compound, symmetry, system, theory, remark, result, measured
BaO9Sn3Sr2, P4/mmm, "(001) in-plane biaxial strain of +1.6%, no out-of-plane cell relaxation", PBEsol, -, mean electron mass 0.16 electron masses, -
silica, C2, -3% uniaxial deformation along [010], PBE0, -, calculated smallest direct gap 8.325 eV, "unstrained SiO2 (P42/mnm): optical gap = 8.75 eV (single crystal, 290 K, optical absorption threshold)"
Ge3Si, P3m1, -, GFN1-xTB (tight binding), without LO-TO splitting, top optical phonon 324 cm⁻¹, -
KScNb2O6, Amm2, -, MACE-MPA-0 (machine-learned potential), -, energy of formation -2.6 eV per atom, -
cubic strontium titanate, -, "(111) biaxial strain, ε = -0.75%", PET-OMAD-S (machine-learned potential), -, volume 12 Å³ per atom, unstrained SrTiO3 (Pm-3m): volume = 11.91 Å³/atom (diffraction)
CoPt2Rh, C2/m, +1% uniaxial deformation along [001], PBE, -, density of states within about 0.2 eV of the Fermi level 1.358 states/eV per atom; mean Fermi velocity 3.033 10⁵ m/s; spin polarisation near the Fermi level -20.08 %; largest spin moment on one atom 1.999 μB, -
EuGe4Ir2Tm, Immm, -, PBE+U, -, volume 20 Å³ per atom, -
GeO8Si3, Pmmm, -, PW91, -, energy of formation -2.3 eV per atom, -
Ag2CuIn, P3m1, -, r²SCAN, -, density of states within about 0.4 eV of the Fermi level 0.288 states/eV per atom, -
monoclinic lithium metavanadate, -, -1.5% uniaxial deformation along [001], PBEsol, -, lattice constant a 10.26 Å; lattice constant b 8.372 Å; lattice constant c 5.738 Å; density 3.066 g/cm³; mean distance to the nearest neighbour 1.739 Å; shortest distance from Li to its first shell of neighbours 1.976 Å, "LiVO3 (C2/c): a = 10.155, b = 8.421, c = 5.881 Å (powder XRD, on the paper's own axes); unstrained LiVO3 (monoclinic, C2/c): density = 3.0005 g/cm³"
In7P5As2, R3m, +2.4% uniaxial strain along [0001], GFN1-xTB (tight binding), -, volume 27 Å³ per atom, -
S8Se2Sn5, P3m1, -, MACE-MPA-0+D3(BJ) (machine-learned potential), -, lowest optical phonon at the zone centre (negative if imaginary) 15.57 cm⁻¹, -